| crystal | symmetry | case | functional | remark | highest phonon wavenumber at q = 0 (without LO–TO splitting) [cm⁻¹] | experiment |
|---|---|---|---|---|---|---|
| AgPN2 | I-42d | - | PET-OMat-S (machine-learned potential) | without LO-TO splitting | 1040 | - |
| InGaSe2 | Pmn21 | - | PET-OMAD-S (machine-learned potential) | without LO-TO splitting | 257 | - |
| rhombohedral ordered InSe0.75S0.25 | R3m, no. 160 | 1 GPa | HSE06+D3(BJ) | without LO-TO splitting | 283 | - |
| NbIrCo2 | P4/mmm | +1.6% biaxial strain in the (110) plane | DFT-PBEsol | without LO-TO splitting | 230 | - |
| trigonal RbHgScF6 | P312, no. 149 | under uniaxial strain of -1.2% in the [11-20] direction | DFT-r2SCAN | without LO-TO splitting | 479 | - |
| trigonal Cu2HfP2 | P-3m1, no. 164 | - | HSE03 | without LO-TO splitting | 350 | - |
| trigonal NiPd2In3 | P-3m1, no. 164 | at the lattice parameters of Pd2PtIn3 | HSE12s | without LO-TO splitting | 153 | - |
| M-type LuTaO4 | - | -1.5% [001] uniaxial strain, lateral dimensions fixed | DFT-r2SCAN | without LO-TO splitting | 836 | - |
| orthorhombic Zr2Zn3Ga | Pmm2, no. 25 | - | SevenNet-0 (machine-learned potential) | without LO-TO splitting | 228 | - |
| tetragonal LaYV2O8 | I-4, no. 82 | - | DFT-r2SCAN | without LO-TO splitting | 848 | - |
| trigonal HfSn2Te6 | P-3m1, no. 164 | +2% equibiaxial strain in (0001) | r2SCAN+D3(BJ) | without LO-TO splitting | 195 | - |
| rhombohedral C | R-3m, no. 166 | under +2.4% shear between [1-100] and [0001] | vdW-DF3-opt1 | doubtful: the k-mesh, or the interpolation on it, may be too coarse; without LO-TO splitting | 1584 | unstrained C (diamond, Fd-3m): highest zone-centre phonon 1332 cm⁻¹ (single crystal, Raman) |
| rhombohedral Al4P3Bi | R3m, no. 160 | - | DFT-r2SCAN | without LO-TO splitting | 435 | - |
| tetragonal Au2Cu | P4/nmm, no. 129 | - | WC | without LO-TO splitting | 218 | - |
| monoclinic ordered PbZr0.5Ti0.5O3 | Cm, no. 8 | -1.5% equibiaxial strain in (010) | DFT-PBEsol | without LO-TO splitting | 753 | - |
| cubic MnS2 | Pa-3, no. 205 | - | DFT-r2SCAN | without LO-TO splitting | 376 | MnS2 (pyrite, Pa-3): highest zone-centre phonon 480 cm⁻¹ (powder, Raman scattering in diamond anvil cell) |